Within r²SCAN+D4, ZnSi2 [No. 194] is found to have a magnetization M of 0.0 μB per atom. Within r²SCAN+rVV10, NaAl(CN2)2 [No. 62] is found to have a volume per atom of 14 Å^3/atom. ReOsGaAl2Si [No. 5] was studied in HSEsol, where its formation energy equals -0.5 eV/atom. Within r²SCAN, with independent particles, Sc3CoRu3In [No. 166] (gap: HSE06, wavelength: 365, period: 100, width: 30, height: 150) is found to have a real part of the film's complex refractive index at 365 nm of 3.35 and a k (film, λ = 365 nm) of 2.65. Within phonons at Γ and the response to a field (r²SCAN+rVV10), ordered HgAs0.5P1.5 [No. 7] (temperature: 600, bands: hse06, carriers: holes, doping: 19) is found to have a DC dielectric constant specified in the AMSET settings of 16.5 and an effective polar-optical-phonon (POP) energy of 11 meV. Within HSE06, MoRuGe [No. 216] is found to have a calculated minimum direct energy gap of 0.82 eV. Zn2AlO2N [No. 36] was studied in r2SCAN, where its crystal density equals 5.00 g cm⁻³, its ΔE vs. competing phases equals 10 meV per atom and its energy of cohesion equals 4.53 eV/atom. Within HSE06, K10Zn4Ge4SeS16 [R3m] is found to have a volume per atom of 28 Å^3/atom. Within optB86b-vdW, Sb2Te5 [No. 166] is found to have a volume per atom of 32 Å^3/atom. Within r2SCAN, ordered KIn0.5Ga0.5Sn2 [No. 9] is found to have a ΔE vs. competing phases of -5 meV per atom. Hf4CN3 [No. 221] was studied in r2SCAN, where its formation energy equals -1.7 eV/atom. Within r²SCAN+U+rVV10, KCoO2 [I-42d] is found to have a volume per atom of 14 Å^3/atom. In experiments on KCoO2 (P4/nmm), the volume is 14.36 Å³/atom (diffraction). HgTe5 [No. 154] (temperature: 300, bands: hse06, carriers: electrons, doping: 19) was studied in phonons at Γ and the response to a field (r²SCAN+rVV10), where its DC dielectric constant specified in the AMSET settings equals 35.8 and its effective polar-optical-phonon (POP) energy equals 11 meV. LiYMgMoN4 [Pc] was studied in r2SCAN, where its crystal density equals 4.14 g cm⁻³ and its energy of cohesion equals 5.13 eV/atom. Within r²SCAN+rVV10, a (010) slab of As2O2S [No. 1] is found to have a surface formation energy of 0.1 J m-2. AgCoO2 [R-3m] was studied in r²SCAN+U, where its volume per atom equals 10 Å^3/atom.